According to B3LYP, Mn₅Si₃O₁₂ garnet has a Mn spin moment of 4.38 μB.

At the rVV10 level, monoclinic CrCl₃ (C2/m, No. 12) (remark: in its own antiferromagnetic order) shows a magnetic moment per atom of 0.00 μB/atom. In experiments on CrCl3 (rhombohedral low-temperature phase, R-3), the saturation moment per atom is 0.75 μB (in a saturating field, 2 K, magnetization).

At the HSE06+D3 level, orthorhombic CrOCl (Pmmn, No. 59) shows a length of lattice vector a of 3.169 angstrom, a lattice parameter b of 3.837 angstrom and a lattice parameter c of 7.680 angstrom. In experiments on CrOCl (Pmmn), a = 3.179 Å (on the paper's own axes).

According to vdW-DF3-opt2, α-Li₂IrO₃ has a length of lattice vector a of 5.034 angstrom, a lattice parameter b of 8.938 angstrom, a lattice parameter c of 5.103 angstrom and a crystallographic angle β of 108.96 °. As measured, Li2IrO3 (C2/m) has a = 5.175, b = 8.936, c = 5.119 Å (single crystal, 295 K, single-crystal X-ray diffraction, on the paper's own axes).

At the r2SCAN+rVV10 level, monoclinic KSi₂P₃ (C2/c, No. 15) shows a ΔE_f of -0.44 eV per atom.

According to PBE, fluorite UO₂ has a V/N of 13.3 Å^3/atom. Experimentally, UO2 (Fm-3m) has a volume of 13.63 Å³/atom (diffraction).

According to BEEF-vdW, orthorhombic CeSi (Pnma, No. 62) has a V/N of 23.9 Å^3/atom. Experiment gives CeSi (Pnma) a volume of 24.42 Å³/atom (diffraction).

At the LC-ωPBE level, scheelite-type BaMoO4 (I41/a) (on the r2SCAN structure) shows a calculated bandgap of 11.17 eV. As measured, it has an optical gap of 4.3 eV (scheelite, powder, solid-state synthesis at 900 C, crystallite size 154 nm, UV-Vis absorption).

At the BLYP level, cubic YNiSb (F-43m, No. 216) shows a length of lattice vector a of 6.473 angstrom. Experiment gives it a = 6.312 Å (diffraction).

According to PBE+D3, CsCl-type GdRh has a magnetic moment per atom of 3.51 μB/atom. Measurements on GdRh (phase not stated) find a saturation moment per atom of 3.3 μB (4.2 K).

According to r2SCAN+rVV10, tetragonal TlGaTe₂ (I4/mcm, No. 140) has a ΔE_f of -0.44 eV per atom.

At the r2SCAN0 level, trigonal Rb₂ZrF₆ (P-3m1, No. 164) shows a length of lattice vector a of 6.109 angstrom and a lattice parameter c of 4.746 angstrom. In the lab, it shows a = 6.16, c = 4.82 Å (diffraction).

At the vdW-DF2 level, perovskite KTaO₃ (remark: without LO-TO splitting) shows a maximum zone-center phonon frequency (no LO-TO splitting) of 502 cm⁻¹. In experiments on KTaO3 (Pm-3m), the highest zone-centre phonon is 838 cm⁻¹ (cubic perovskite, 295 K, infrared reflectance).

At the rev-vdW-DF2 level, EuMnO3 (Pnma) shows a length of lattice vector a of 5.401 angstrom, a lattice parameter b of 7.621 angstrom and a lattice parameter c of 5.393 angstrom. Measurements on it find a = 5.866, b = 7.448, c = 5.34 Å (diffraction, on the paper's own axes).

According to HSE06, KGaSnSe4 (I222) has a calculated E_g^dir of 2.84 eV. In experiments on KGaSnSe4 (γ, cubic, Pa-3), the band gap is 2.1 eV.

At the PBE+U level, half-Heusler TiCoSb shows a polycrystalline shear modulus G of 76.7 GPa, an aggregate Young's modulus of 195 GPa, an orientation-averaged Poisson's ratio of 0.273, an elastic stiffness constant C11 of 260 GPa, an elastic stiffness constant C12 of 84.5 GPa and an elastic stiffness constant C13 of 84.5 GPa. In experiments on it, the Young's modulus is 196 GPa (sound velocities).